Compound  Symmetry  System  Method  Remark  Result  lab value
TaSiC$_{2}$  P3m1, no. 156  -  GGA-PBEsol  -  density of states within about 0.2 eV of the Fermi energy 0.282 states/eV per atom; isotropic shear modulus μ (Hill approximation) 91.82 GPa; E$_{VRH}$ 241.1 GPa; elastic stiffness constant C$_{11}$ 380.6 GPa; elastic stiffness constant C$_{12}$ 112.8 GPa; elastic stiffness constant C$_{13}$ 135.1 GPa  -
rhombohedral BiFeO$_{3}$  R3c, no. 161  -1% uniaxial strain along [0001]  GGA-PBEsol  -  calculated band-gap energy 0.79 eV  -
löllingite (FeAs$_{2}$)  -  -  vdW-DF  doubtful: the gap is so narrow that the bands may be inverted  hole conductivity effective mass (directional harmonic mean) 1.610 mₑ  -
rutile TiO$_{2}$  -  -  GGA-PBEsol  doubtful  electron band mass 0.83 mₑ  TiO2 (anatase, I41/amd): electron mass 1 m_e (approximate)
TlLiOS  P4/nmm, no. 129  on the lattice of LaLiOS  PBE+D3(BJ)  doubtful  density of states within about 0.2 eV of the Fermi energy 0.123 states/eV per atom  -
24R-ZnS  R3m, no. 160  +1.5% biaxial strain in the (11-20) plane  Stillinger-Weber (force field)  -  E$_{strained}$ − E$_{unstrained}$ 2.630 meV atom⁻¹; average in-plane normal stress (+ tensile, − compressive) 1.400 GPa  -
InI  -  2D slab, -0.5% uniaxial strain in its plane, at right angles to a shortest lattice vector  HSE  -  IP 5.26 eV  -
B$_{6}$N$_{5}$Sb  P$\bar{6}$2m, no. 189  -  rev-vdW-DF2  doubtful: the gap is so narrow that the bands may be crossed or inverted  calculated band-gap energy 0.13 eV  -
SrCaRuO$_{4}$  I4mm, no. 107  -  GGA-PBE  -  density of states within about 0.2 eV of the Fermi energy 0.454 states/eV per atom  -
TiMoC2  R-3m  -  GGA-PBEsol  -  density of states within about 0.2 eV of the Fermi energy 0.327 states/eV per atom; average band velocity magnitude at E$_{F}$ 5.354 10⁵ m/s  -
wurtzite GaAs  P6$_{3}$mc, no. 186  -  DFT-LDA  -  volume 22.2 Å3/atom  GaAs (F-43m): volume 22.59 Å³/atom (diffraction)
cubic PbHfO$_{3}$  -  -  HSE  -  calculated band-gap energy 3.53 eV  PbHfO3 (perovskite, Pbam): band gap 3.4 eV (optical measurement)